Computed values

With PBE, we obtain for rock-salt AgCl [Fm-3m] (+2.4% biaxial strain in the (111) plane) an average volume per atom of 22 Å³ per atom. Experiment gives unstrained AgCl (Fm-3m) a volume of 21.33 Å³/atom (diffraction).